PBEsol run on (100)-oriented ordered Zr₀.₅Ti₀.₅O₂ surface [C2], t_film = 4.9 Å finished: E_vac − E_VBM = 7.95 eV
LDA run on Mo [Im-3m] finished: density of states N(E) averaged over approximately E_F ± 0.2 eV = 0.598 states/eV per atom, ⟨v_F⟩ = 7.952 10⁵ m/s
PET-OMat-S (machine-learned potential) run on MnSiSb₂ [P3m1] finished: K_0 = 35 GPa
revPBE+D3(BJ) run on (101̄0)-oriented wurtzite CdS surface, t_film = 10.7 Å finished: electron affinity = 4.14 eV; vs experiment: CdS (P63mc): electron affinity 4.8 eV (single crystal, photoemission)
PBEsol run on VFeCo2N [Pmmm] finished: atomic volume = 10.2 Å³/atom
PBE run on K₄SeS₄ [P4̄3m] finished: ρ_calc = 2.132 g cm⁻³, average nearest-neighbor distance = 2.768 Å, length of lattice vector a = 6.566 Å, average distance from K to its 7 nearest neighbors = 3.321 Å
PBE run on W6C5 [C2/m], (010) surface, 13.7 Å film finished: work function φ = 4.63 eV
PBE run on (010)-oriented brookite TiO₂ surface [Pbca], t_film = 4.6 Å (remark: doubtful: it includes the strain energy of another functional's geometry) finished: surface energy σ = 0.67 J/m^2; vs experiment: TiO2 (brookite, Pbca): mean surface energy 1 J/m² (calorimetry)
SevenNet-l3i5 (machine-learned potential) run on cinnabar HgTe [P3121] finished: E_f = -0.12 eV/atom; vs experiment: HgTe (F-43m): formation enthalpy -7.6 kcal/mol (298 K)
PET-OMAD-S (machine-learned potential) run on tetragonal WSi₂, V_{Si}× center, supercell size: 27 atoms, chemical potential limit: W-rich finished: ΔE_f = 1.65 eV
PBE run on ZrTiN2 [Amm2], neutral N vacancy (site 2 of 6), 24-atom cell finished: density of states N(E) averaged over approximately E_F ± 0.4 eV = 0.439 states/eV per atom
PBEsol run on (112̄0)-oriented rhombohedral LaCuO₃ surface, t_film = 8.2 Å finished: density of states N(E) averaged over approximately E_F ± 0.2 eV = 0.444 states/eV per atom
r2SCAN run on Ti-Nb-Ru compound TiNbRu₂ [P4/mmm], (110) surface plane, t_film = 4.3 Å finished: surface energy σ = 2.31 J/m^2
revTPSS run on 3R-MoSSe, two-dimensional crystal, 2L finished: computed band gap E_g = 0.83 eV; vs experiment: MoSSe (P3m1): band gap 1.96 eV (film, 1 layer, 13 K, scanning tunnelling spectroscopy)
SevenNet-l3i5 (machine-learned potential) run on SnF2 [Fm-3m], (111) surface, 10.0 Å film finished: surface energy σ = 0.10 J/m^2
PW91 run on Ti-Mo compound TiMo₅ [P2/m], (100) surface plane, t_film = 11.0 Å finished: work function φ = 3.86 eV